* Ba2SnPbO6 [I4/m, #87]: rVV10 (remark: doubtful: it includes the strain energy of another functional's geometry) E_f -2.2 eV/atom
* GaAlAsBi [R3m, #160]: LDA DOS near EF (about ±0.4 eV) 0.099 states/eV per atom
* CuYOS [R3m, #160], (11-20) slab, 5.7 Å film: WC calculated E_gap 1.5 eV
* alane (AlH3) [Pnnm, #58], (010) slab, 11.0 Å film: PBE ionization potential 6.3 eV
* 3R-tungsten disulphide, two-dimensional crystal, 1 layer: optB88-vdW ionization potential 5.9 eV [experimental value: WS2 (R3m): ionisation energy = 5.74 eV (film, 1 layer)]
* Ta5NbN6 [P-62m, #189], carbon substituting for nitrogen (next to 1 Nb and 4 Ta), 5.56% C: r2SCAN DOS near EF (about ±0.4 eV) 0.085 states/eV per atom
* As2Se3, Sb substituting for Se (site 3 of 3) in a sheet, 1 in 18: PET-MAD-S 1.6 (machine-learned potential) substitution energy 1.0 eV
* NbWGeSi3 [Pm, #6], gallium substituting for silicon (next to 4 Ge, 3 Nb, 1 Si and 2 W), 1 in 12: PBE (remark: doubtful: it includes the strain energy of another functional's geometry) substitution energy 0.6 eV
* MgPd3N3F3 [Pm]: PBE E_f -0.4 eV/atom
* indium bismuthide (InBi) [P4/nmm, #129], (100) slab, 12.2 Å film: PBEsol work function 4.1 eV
* Cd3Se2Te [P3m1], (11-20) surface, 8.8 Å film: LDA (remark: doubtful: it includes the strain energy of another functional's geometry) E_surf 0.4 J/m2
* delta-AuSn [P63/mmc]: PW91 DOS near EF (about ±0.4 eV) 0.355 states/eV per atom
* 2H-tungsten telluride, two-dimensional crystal, 2 layers: vdW-DF-cx E_vac − E_CBM 3.8 eV
* 1T-SnSe2 [P-3m1], sheet, 3 layers: PBE0@PBE ionization potential 6.7 eV
* MgAl5 [C2/m, #12]: MACE-MPA-0 (machine-learned potential) average volume per atom 17 Å³/atom
* BaSrNiWO6 [F-43m, #216]: PBEsol average volume per atom 12 Å³/atom